DFT results

At the r2SCAN level, hexagonal AsOYZn (P6_3mc) shows a misfit strain for the best symmetry-preserving match to Si(111) of 2.2 %, a minimum matching area on Si(111) within 2% lattice mismatch of 167 Å², an in-plane strain for the best simple symmetry-conserving match to the silicon (111) substrate of 2.2 % and an ε_misfit on Si(111) (best simple lattice match) of 2.2 %.
According to r2SCAN, tetragonal AlMnPt2 (I4/mmm) has an atomic volume of 15 Å^3/atom.
According to r2SCAN+U, tetragonal Cl6MnMo2 (P4_2/mmc) has a net magnetic moment μ of 0.0 μB per atom.
According to r2SCAN+U, rhombohedral CrFeO3 (R32) has a mass density of 5.20 g/cm3 and an energy relative to the most stable decomposition products of 21 meV/atom. When CrFeO3 (R-3c) is measured, the density is 5 g/cm³.
At the r2SCAN+U level, tetragonal Cl4CuMn (I-4m2) shows an atomic volume of 22 Å^3/atom.
According to r2SCAN, tetragonal Ba2Mn3O8Y (P4/mmm) has a misfit strain for the best symmetry-preserving match to Ni(001) of 11.1 %, a minimum matching area on Ni(001) within 2% lattice mismatch of 30 Å², an in-plane strain for the best simple symmetry-conserving match to the nickel (001) substrate of 11.1 % and an ε_misfit on Ni(001) (best simple lattice match) of 11.1 %.
According to r2SCAN, SrZn(CO3)2 (P-4n2) has an E_f of -2.0 eV/atom.
According to r2SCAN, MoMnP (Pnma) has an E_f of -0.5 eV/atom.
At the r2SCAN level, tetragonal MnNiZn (P4/mmm) shows a mass density of 7.74 g/cm3, an energy relative to the most stable decomposition products of 35 meV/atom, a cohesion energy of 3.32 eV/atom and a DOS at E_F of 0.46 per eV per atom.
According to r2SCAN, Mn2BiP (P63/mmc) has an ε_misfit for the best simple lattice match to GaAs(111) without symmetry breaking of 4.3 %.
At the r2SCAN level, tetragonal HMnNdSi (P4/nmm) shows an atomic volume of 16 Å^3/atom.
According to r2SCAN, trigonal Br2Ca2Co15 (P-3) has an E_f of -0.3 eV/atom.
According to r2SCAN, LiYMn2Si2 (P4mm) has a misfit strain for the best symmetry-preserving match to Fe(001) of 0.8 %, a minimum matching area on Fe(001) within 2% lattice mismatch of 16 Å², an in-plane strain for the best simple symmetry-conserving match to the iron (001) substrate of 0.8 % and an ε_misfit on Fe(001) (best simple lattice match) of 0.8 %.
According to r2SCAN, LaMnFeO6 (P312) has a calculated band gap of 0.9 eV.
According to r2SCAN+U, super-tetragonal BiFeO3 has an in-plane strain for the best simple symmetry-conserving match to the nickel (001) substrate of 6.5 %.
According to r2SCAN, Mn4AsP3 (P-6m2) has a calculated band gap of 0.0 eV.
According to r2SCAN, B20 GeMn has an E_f of -0.1 eV/atom.
At the r2SCAN level, orthorhombic CoFLaO2 (Pnma) shows a maximum atomic magnetic moment μ_max of 2.48 μ_B, a μ_0M_s of 0.00 T and a min(E_non-FM) − E_FM of -93.5 meV per magnetic atom.
According to PBEsol, B2 RuSc has an atomic volume of 16 Å^3/atom. In experiments on it, the volume is 16.43 Å³/atom (diffraction).
According to r2SCAN, rhombohedral BrCSc2 (R3m) has a mass density of 4.40 g/cm3, a cohesion energy of 5.40 eV/atom and a DOS at E_F of 0.391 per eV per atom.
At the r2SCAN level, tetragonal Cu3La2Ni2O8 (I4/mmm) shows an E_f of -1.8 eV/atom.
At the HSE06 level, zinc-blende MnSe (F-43m) shows a maximum atomic magnetic moment μ_max of 4.40 μ_B, a μ_0M_s of 0.00 T and a min(E_non-FM) − E_FM of -83 meV per magnetic atom.
According to r2SCAN+U, 2H delafossite CuFeO2 has a maximum atomic magnetic moment μ_max of 4.00 μ_B and a μ_0M_s of 0.00 T. In the lab, CuFeO2 (delafossite, rhombohedral, R-3m) shows a saturation moment per atom of 1.25 μB (powder, in a saturating field, 8 K, pulsed-field magnetization). In the lab, CuFeO2 (R-3m) shows an ordered moment of 4.4 μB (for Fe, by neutron diffraction).
According to r2SCAN, trigonal CoLaMnO6 (P312) (remark: the magnetic order is undecided) has a net magnetic moment μ of 0.1 μB per atom.